IrO$_4$Rh (Cmmm, no. 65); DFT-PBE; atomic volume: 10.8 A^3/atom
NbPt$_2$ (Immm, no. 71); DFT-PBE; atomic volume: 16.2 A^3/atom [experiment: volume = 15.60 Å³/atom (diffraction)]
MoW (Pmmm, no. 47); PET-MAD-S 1.6 (machine-learned potential); atomic volume: 15.9 A^3/atom
indium monotelluride (R3m, no. 160); PBE+D3(BJ); atomic volume: 35.2 A^3/atom [experiment: InTe (Fm-3m): volume = 29.22 Å³/atom (diffraction)]
BaPbZrSnO6 (Pmm2); SevenNet-0 (machine-learned potential); atomic volume: 14.9 A^3/atom
Rh$_5$Y (P6/mmm, no. 191); rSCAN; atomic volume: 16.6 A^3/atom [experiment: volume = 16.38 Å³/atom (diffraction)]
ferric oxide (R$\bar{3}$c, no. 167); SevenNet-0 (machine-learned potential); atomic volume: 10.7 A^3/atom [experiment: volume = 10.06 Å³/atom (diffraction)]
Al$_2$Bi$_2$O$_7$Rb$_2$ (P$\bar{3}$m1, no. 164); SevenNet-0 (machine-learned potential); atomic volume: 19.7 A^3/atom
ZnCdHg10Te12 (P1); DFT-PBEsol; atomic volume: 29.6 A^3/atom
SiSn (I$\bar{4}$m2, no. 119); GFN1-xTB (tight binding); atomic volume: 18.9 A^3/atom
NbSi$_4$Ti$_3$ (Pmmm, no. 47); DFT-PBEsol; atomic volume: 14.5 A^3/atom
Mg2BeCd2Te5 (R3m); DFT-PBE; atomic volume: 32.8 A^3/atom